According to PET-OMat-S (machine-learned potential), Rh in Im-3m has a V/N of 14.5 Å³/atom. In experiments on Rh (Fm-3m), the volume is 13.75 Å³/atom (diffraction).

At the LDA level, gray arsenic in R-3m (uniaxially strained by +3% along [11-20]) shows a V/N of 20.6 Å³/atom. Measurements on unstrained As (R-3m) find a volume of 21.33 Å³/atom (78 K, diffraction).

At the r2SCAN level, LaCuSn2 in Cmcm shows a V/N of 24.5 Å³/atom.

According to HSE06+D3, C12H14N4O2 in P21/c (at 4.5 GPa) has a V/N of 7.4 Å³/atom. Experimentally, C12H14N4O2 (P21/c) at ambient pressure has a volume of 9.33 Å³/atom (288 K, diffraction).